{"formula": "Cd5B3O9F", "sg": "Cm", "xc": "r2SCANh", "computed band-gap energy [eV]": 3.15}
{"formula": "Ag3AsS4", "sg": "Pmn21", "xc": "r2SCAN meta-GGA", "theoretical density [g cm⁻³]": 4.84, "energy relative to competing phases [meV per atom]": -2, "cohesion energy [eV/atom]": 3.06}
{"formula": "C14 ZrMn2", "sg": "P63/mmc", "case": "no spin", "xc": "r2SCAN meta-GGA", "E_f [eV/atom]": 0.14, "experimental value": "ZrMn2 (P63/mmc): formation enthalpy -66.6 kJ/mol, or -0.2301 eV/atom (high-temperature drop calorimetry)"}
{"formula": "calcite-type NiCO3", "xc": "r2SCAN+U", "theoretical density [g cm⁻³]": 4.38, "experimental value": "density 4.39 g/cm³ (298 K)"}
{"formula": "AuBi2I", "sg": "P-3m1", "xc": "r2SCAN meta-GGA", "atomic volume [Å³/atom]": 33.8}
{"formula": "AlRu2Zr2Sc4", "sg": "Immm", "xc": "r2SCAN meta-GGA", "atomic volume [Å³/atom]": 20.7}
{"formula": "Ta2Si3Te", "sg": "P4/nmm", "xc": "r2SCAN+rVV10", "computed band-gap energy [eV]": 0.00}
{"formula": "TlMnF3", "sg": "Pm-3m", "xc": "r2SCAN+U", "atomic volume [Å³/atom]": 15.3}